Computed values

CdMgB4C4 (P2/m) / SOGGA / formation energy from the elements 0.13 eV atom⁻¹
Al3GaN4 (Amm2), -1.5% (001) biaxial strain / DFT (r2SCAN) / d_max from Ga to its first coordination shell 1.939 Å / lattice strain Δd/d_0 of the (001) planes 1.558 %
Ba8NiPt3 (R-3m) / hybrid DFT (HSE06) / density of states within about 0.4 eV of the Fermi energy 0.529 states/eV per atom / ΔH_mix relative to Ba2Pt (R-3m) and Ba2Ni (R-3m) 1.426 meV/atom
Hg4CdSeTe4 (R3m) / PET-OMAD-S (machine-learned potential) / atomic volume 33.4 Å³ per atom
VAgMgO4 (I-4) / PBEsol+U / computed bandgap 2.06 eV
Al3Rh2Ti (P4/mmm), +1.5% (001) biaxial strain, out-of-plane dimension fixed / AM05 / computed bandgap 0.00 eV
Y2Ag2Se3S (Cm) / r2SCAN0 / computed bandgap 3.66 eV
Zn2MgTe3 (P3m1) / PBEsol+U / computed smallest valence-to-conduction band gap at the same k-point 1.295 eV
Sr2OI2 (Ibam), -1% biaxial strain in the (100) plane / DFT (r2SCAN) / lowest Γ-point phonon frequency excluding acoustic modes (imaginary reported as negative) 41.23 cm^-1 / one-third of the trace of the high-frequency dielectric tensor 3.649 / direction-averaged n(0) 1.910
CdZnTe2 (R3m), +6.75% shear strain between [1-100] and [0001] / DFT (PBEsol) / energy relative to the unstrained structure 6.725 meV/atom / shear component of the stress tensor 1.011 GPa
AlNaS2 (R-3m) / RPA@r2SCAN / formation energy from the elements -1.55 eV atom⁻¹
CoTiGe (P-6m2) / r2SCAN+rVV10 / magnetization M 0.27 Bohr magnetons per atom
Lu2MgC2 (P-3m1) / DFT (PBEsol) / lowest Γ-point phonon frequency excluding acoustic modes (imaginary reported as negative) 145.2 cm^-1
CaAlGaPo4 (I222) / HISS / atomic volume 34.1 Å³ per atom
ZnHgCd2Te4 (P3m1) / PET-OMAD-S (machine-learned potential) / lowest Γ-point phonon frequency excluding acoustic modes (imaginary reported as negative) 19.04 cm^-1
SnCl4 (stannic chloride) (P-43m) / HSE06+D3 (remark: doubtful: two programs disagree under rev-vdW-DF2) / atomic volume 34.7 Å³ per atom
wurtzite GaN (P63mc), +6.75% shear strain between [11-20] and [1-100] / DFT (LDA) / energy relative to the unstrained structure 17.96 meV/atom / shear component of the stress tensor 7.676 GPa
Sn2AuInNi2 (P-4m2) / r2SCAN+rVV10 / formation energy from the elements -0.14 eV atom⁻¹
InAgAuCu (I-4m2) / hybrid DFT (HSE06) (remark: without LO-TO splitting) / highest phonon wavenumber at q = 0 (without LO–TO splitting) 153 cm^-1
In6AsSb5 (Pmm2) / rMS-RPBEl / atomic volume 34.7 Å³ per atom
NbTaTi2N4 (P3m1) / SevenNet-l3i5 (machine-learned potential) / formation energy from the elements -1.13 eV atom⁻¹
TlMgRbF4 (I4mm) / DFT (PBEsol) (remark: without LO-TO splitting) / highest phonon wavenumber at q = 0 (without LO–TO splitting) 430 cm^-1
MoSi2-type AlAu2, +1% (110) biaxial strain / r2SCAN+SOC / density of states within about 0.2 eV of the Fermi energy 0.225 states/eV per atom / ⟨v_F⟩ 11.88 10⁵ m/s / energy relative to the unstrained structure 1.983 meV/atom / average in-plane stress (σ_xx + σ_yy)/2 (tensile > 0) 1.697 GPa
rocksalt titanium monocarbide (Fm-3m), +1.5% [001] uniaxial strain / DFT (r2SCAN) / theoretical density 4.863 g cm⁻³ / average distance from each atom to its closest neighbor 2.157 Å / minimum first-shell distance around C 2.157 Å / d_max from C to its first coordination shell 2.196 Å / mean strain normal to the load axis -0.298 % [lab value: unstrained TiC (Fm-3m): density 4.9 g/cm³ (whisker)]
SiGe (R-3m), +1% (11-20) biaxial strain / Tersoff (force field) / energy relative to the unstrained structure 2.438 meV/atom / average in-plane stress (σ_xx + σ_yy)/2 (tensile > 0) 1.809 GPa
ZnCd3Te4 (Amm2), +3% [100] uniaxial strain / DFT (r2SCAN) / lowest Γ-point phonon frequency excluding acoustic modes (imaginary reported as negative) 30.25 cm^-1
AlTi2C (R3m) / DFT (PBEsol) / formation energy from the elements -0.75 eV atom⁻¹
Pt8CuCo (Cmmm) / DFT (LDA) (remark: doubtful: it includes the strain energy of another functional's geometry) / ΔH_mix relative to CoPt4 (I4/mmm) and CuPt4 (I4/mmm) 26.94 meV/atom
Pd5Mg (Cmmm), +2.4% (001) biaxial strain, out-of-plane dimension fixed / PET-MAD-S 1.6 (machine-learned potential) / energy relative to the unstrained structure 14.64 meV/atom / average in-plane stress (σ_xx + σ_yy)/2 (tensile > 0) 6.077 GPa
SrCaAgSb (F-43m) / evGW0@r2SCAN (remark: doubtful: the gap is so narrow that the bands may be crossed or inverted) / computed bandgap 0.08 eV
Al2Co7 (P-3m1) / DFT (r2SCAN) / lowest Γ-point phonon frequency excluding acoustic modes (imaginary reported as negative) 140.7 cm^-1
B1 beryllia / hybrid DFT (HSE06) / computed bandgap 10.30 eV [lab value: BeO (wurtzite, P63mc): band gap 10.6 eV]